DFT results

formula	symmetry	case	method	result	experiment
PtNiGe2	Pmn21	-	PBE	unit-cell edge length a 3.643 Å; length of lattice vector b 5.579 Å; cell parameter along the c axis 6.060 Å; density 10.76 g/cm^3; average nearest-neighbor distance ⟨dNN⟩ 2.448 Å; minimum nearest-neighbour distance 2.436 Å	-
rock-salt HfN	Fm-3m	C substituting for N, 1 in 16	PBEsol	unit-cell edge length a 4.504 Å; average bond length at the dopant site (6 nearest neighbors) 2.237 Å; change in average atomic volume 0.488 %	-
TaWN2	Pmc21	-	PBE	unit-cell edge length a 2.894 Å; length of lattice vector b 5.827 Å; cell parameter along the c axis 5.051 Å; density 15.32 g/cm^3; average nearest-neighbor distance ⟨dNN⟩ 2.210 Å; minimum nearest-neighbour distance 2.202 Å	-
TaNbO5	Pmc21	Mo substituting for Ta, 1 in 4	PBEsol	unit-cell edge length a 3.544 Å; length of lattice vector b 11.97 Å; cell parameter along the c axis 5.650 Å; average bond length at the dopant site (5 nearest neighbors) 1.883 Å; change in average atomic volume -0.921 %	-
Zn2Al3	C2/m	-	PBEsol	unit-cell edge length a 4.812 Å; length of lattice vector b 14.20 Å; cell parameter along the c axis 2.780 Å	-
SnGe	P63mc	-	LDA	unit-cell edge length a 4.261 Å; cell parameter along the c axis 7.014 Å; density 5.760 g/cm^3; average nearest-neighbor distance ⟨dNN⟩ 2.613 Å; smallest separation between two non-hydrogen atoms 2.613 Å	-
RuCuAl4	P4/mmm	Zn on the Al site (ZnAl), 3.12% Zn	r²SCAN	unit-cell edge length a 4.272 Å; cell parameter along the c axis 5.403 Å; average bond length at the dopant site (10 nearest neighbors) 2.755 Å; change in average atomic volume -0.114 %	-
Pb2SnTiO6	P4mm	-	PBEsol	unit-cell edge length a 5.615 Å; cell parameter along the c axis 4.176 Å	-
Pd5CdAs	P4/mmm	-	r²SCAN	unit-cell edge length a 4.009 Å; cell parameter along the c axis 7.062 Å	a = 3.976, c = 6.987 Å (powder XRD)
HgZnSTe	R3m	In substituting for Hg, 1 in 7	r²SCAN	unit-cell edge length a 4.297 Å; cell parameter along the c axis 20.65 Å; average bond length at the dopant site (4 nearest neighbors) 2.607 Å; change in average atomic volume 1.103 %	-
CuAlSi2N4	I-4	In on the Al site (InAl), 1 in 4	PBE	unit-cell edge length a 4.434 Å; cell parameter along the c axis 8.390 Å; average bond length at the dopant site (4 nearest neighbors) 2.119 Å; change in average atomic volume 2.853 %	-
Zr2Ti2Si3Ge	P1	-	PBEsol	unit-cell edge length a 3.679 Å; length of lattice vector b 5.168 Å; cell parameter along the c axis 7.272 Å	-
Bi7Sb	R3m	-	PBE	unit-cell edge length a 9.127 Å; cell parameter along the c axis 12.10 Å	-
orthorhombic germanium(II) sulfide	Pnma	-	rev-vdW-DF2	unit-cell edge length a 10.55 Å; length of lattice vector b 3.669 Å; cell parameter along the c axis 4.304 Å; density 4.175 g/cm^3; average nearest-neighbor distance ⟨dNN⟩ 2.456 Å; average interlayer spacing 5.274 Å	a = 10.481, b = 3.646, c = 4.299 Å (diffraction, on the paper's own axes), density 4.24 g/cm³ (orthorhombic, single crystal, calculated from X-ray cell)
SnSi2Ge3	Cm	Al on the Si site (AlSi) (site 2 of 3), 1 in 12	PBE	unit-cell edge length a 7.093 Å; length of lattice vector b 12.34 Å; cell parameter along the c axis 7.099 Å; average bond length at the dopant site (4 nearest neighbors) 2.514 Å; change in average atomic volume 0.077 %	-
ZrTa2Nb3N6	Amm2	-	PBE	unit-cell edge length a 5.568 Å; length of lattice vector b 3.010 Å; cell parameter along the c axis 15.65 Å	-
tetragonal BaFe2As2	I4/mmm	P substituting for As, 1 in 10	PBEsol	unit-cell edge length a 3.905 Å; cell parameter along the c axis 12.36 Å; average bond length at the dopant site (4 nearest neighbors) 2.175 Å; change in average atomic volume -0.807 %	-
GeSiO4	P-421m	Sb on the Si site (SbSi), 1 in 4	PBE	unit-cell edge length a 4.482 Å; cell parameter along the c axis 5.788 Å; average bond length at the dopant site (6 nearest neighbors) 2.032 Å; change in average atomic volume 8.509 %	-
TiNb2Mo4	Cm	-	PBEsol	unit-cell edge length a 4.513 Å; length of lattice vector b 3.163 Å; cell parameter along the c axis 15.82 Å	-
Ga2Al5As7	P1	Zn on the Ga site (ZnGa), 1 in 4	PBEsol	unit-cell edge length a 5.662 Å; length of lattice vector b 6.949 Å; cell parameter along the c axis 8.980 Å; average bond length at the dopant site (4 nearest neighbors) 2.437 Å; change in average atomic volume -0.217 %	-
MAX-phase Ta2GaC	-	-	PBEsol	unit-cell edge length a 3.096 Å; cell parameter along the c axis 13.50 Å	a = 3.1, c = 13.57 Å (MAX phase)
HfZr2TiO8	I-42m	-	PBE	unit-cell edge length a 5.062 Å; cell parameter along the c axis 10.51 Å	-
HfTi3O8	Pm	-	PBEsol	unit-cell edge length a 6.034 Å; length of lattice vector b 3.790 Å; cell parameter along the c axis 9.142 Å	-
Hf2VNbN4	Pmm2	-	PBEsol	unit-cell edge length a 2.998 Å; length of lattice vector b 5.359 Å; cell parameter along the c axis 5.176 Å; density 11.12 g/cm^3; average nearest-neighbor distance ⟨dNN⟩ 2.162 Å; V–neighbour distance averaged over the 6 closest atoms 2.141 Å	-